Q: What does PET-OMat-S (machine-learned potential) give for VMoNi4 (Pmmm) (superlattice with a 1 + 1 repeat)?
A: The shear modulus (Hill average) is 91.05 GPa, the Young's modulus (Hill average) is 238.6 GPa, the Poisson's ratio (Hill average) is 0.310, the longitudinal speed of sound in a polycrystal is 6.099 km/s, the transverse speed of sound in a polycrystal is 3.198 km/s and the elastic Debye temperature is 466.9 K.

Q: What does SevenNet-0 (machine-learned potential) give for Sc4RuCuAgGa (R3m) (superlattice with a 1 + 1 repeat)?
A: The shear modulus (Hill average) is 19.73 GPa, the Young's modulus (Hill average) is 55.14 GPa, the highest zone-centre vibration of the computed cell is 206.1 cm⁻¹, the Poisson's ratio (Hill average) is 0.397, the longitudinal speed of sound in a polycrystal is 4.424 km/s and the transverse speed of sound in a polycrystal is 1.826 km/s.

Q: What does PET-OMat-S (machine-learned potential) give for ordered Mo0.5W0.5Fe3 (C2/m) (superlattice with a 2 + 2 repeat)?
A: The shear modulus (Hill average) is 71.31 GPa, the Young's modulus (Hill average) is 189.4 GPa, the Poisson's ratio (Hill average) is 0.328, the longitudinal speed of sound in a polycrystal is 5.212 km/s, the transverse speed of sound in a polycrystal is 2.635 km/s and the elastic Debye temperature is 379.7 K.

Q: What does MACE-MPA-0 (machine-learned potential) give for Co8NiPd (Pmmm) (superlattice with a 1 + 1 repeat)?
A: The shear modulus (Hill average) is 97.14 GPa, the Young's modulus (Hill average) is 249.3 GPa, the Poisson's ratio (Hill average) is 0.283, the longitudinal speed of sound in a polycrystal is 5.899 km/s, the transverse speed of sound in a polycrystal is 3.244 km/s and the elastic Debye temperature is 477.6 K.

Task: estimate the EAM (force field) result for Ni2Pd3Au (Cmmm).
Answer: shear modulus (Hill average) 45.88 GPa, Young's modulus (Hill average) 126.0 GPa, highest zone-centre vibration of the computed cell 219.5 cm⁻¹, Poisson's ratio (Hill average) 0.374, longitudinal speed of sound in a polycrystal 4.273 km/s and transverse speed of sound in a polycrystal 1.920 km/s

Q: What does Stillinger-Weber (force field) give for Hg5ZnSe2Te4 (P3m1)?
A: The shear modulus (Hill average) is 17.01 GPa, the Young's modulus (Hill average) is 45.60 GPa, the elastic constant C11 is 72.45 GPa, the elastic constant C12 is 36.52 GPa, the elastic constant C13 is 33.87 GPa and the elastic constant C33 is 75.68 GPa.

Q: What does PET-OMAD-S (machine-learned potential) give for CsSrSb (P4/nmm)?
A: The shear modulus (Hill average) is 6.65 GPa, the Young's modulus (Hill average) is 17.51 GPa, the elastic constant C11 is 29.91 GPa, the elastic constant C12 is 4.72 GPa, the elastic constant C13 is 11.90 GPa and the elastic constant C33 is 26.32 GPa.

Task: estimate the MACE-MPA-0+D3(BJ) (machine-learned potential) result for CuHg2BSe4 (I-4).
Answer: shear modulus (Hill average) 17.33 GPa, Young's modulus (Hill average) 47.75 GPa, elastic constant C11 86.13 GPa, elastic constant C12 62.01 GPa, elastic constant C13 58.17 GPa and elastic constant C33 66.89 GPa

Task: estimate the PET-MAD-S 1.6 (machine-learned potential) result for rock-salt PbSe.
Answer: shear modulus (Hill average) 22.01 GPa, Young's modulus (Hill average) 57.20 GPa, elastic constant C11 111.7 GPa, elastic constant C12 15.48 GPa, elastic constant C44 12.24 GPa and Poisson's ratio (Hill average) 0.299
Experiment gives it a shear modulus of 25.9 GPa (clausthalite), a Young's modulus of 65.2 GPa (300 K, ultrasonic pulse-echo), a C11 of 123.7 GPa (300 K), a C12 of 19.7 GPa (rock salt, 77.4 K), a C44 of 16.42 GPa (rock salt, 195.8 K) and a Poisson's ratio of 0.29 (300 K, ultrasonic pulse-echo).

Q: What does MACE-MPA-0 (machine-learned potential) give for Ti8CoIr (P4/m) (superlattice with a 1 + 1 repeat)?
A: The shear modulus (Hill average) is 44.95 GPa, the Young's modulus (Hill average) is 122.0 GPa, the Poisson's ratio (Hill average) is 0.357, the longitudinal speed of sound in a polycrystal is 5.489 km/s, the transverse speed of sound in a polycrystal is 2.585 km/s and the elastic Debye temperature is 346.2 K.

Q: What does PET-OMat-S+D3(BJ) (machine-learned potential) give for ordered Mg0.25Hg0.25Cd0.5Se (I-4) (superlattice with a 1 + 1 repeat)?
A: The shear modulus (Hill average) is 14.21 GPa, the Young's modulus (Hill average) is 38.87 GPa, the highest zone-centre vibration of the computed cell is 282.1 cm⁻¹, the Poisson's ratio (Hill average) is 0.368, the longitudinal speed of sound in a polycrystal is 3.468 km/s and the transverse speed of sound in a polycrystal is 1.587 km/s.

Task: estimate the SevenNet-l3i5 (machine-learned potential) result for CdNiSn2N4 (P2221) (superlattice with a 2 + 2 repeat).
Answer: shear modulus (Hill average) 35.86 GPa, Young's modulus (Hill average) 98.01 GPa, Poisson's ratio (Hill average) 0.366, longitudinal speed of sound in a polycrystal 5.098 km/s, transverse speed of sound in a polycrystal 2.341 km/s and elastic Debye temperature 320.3 K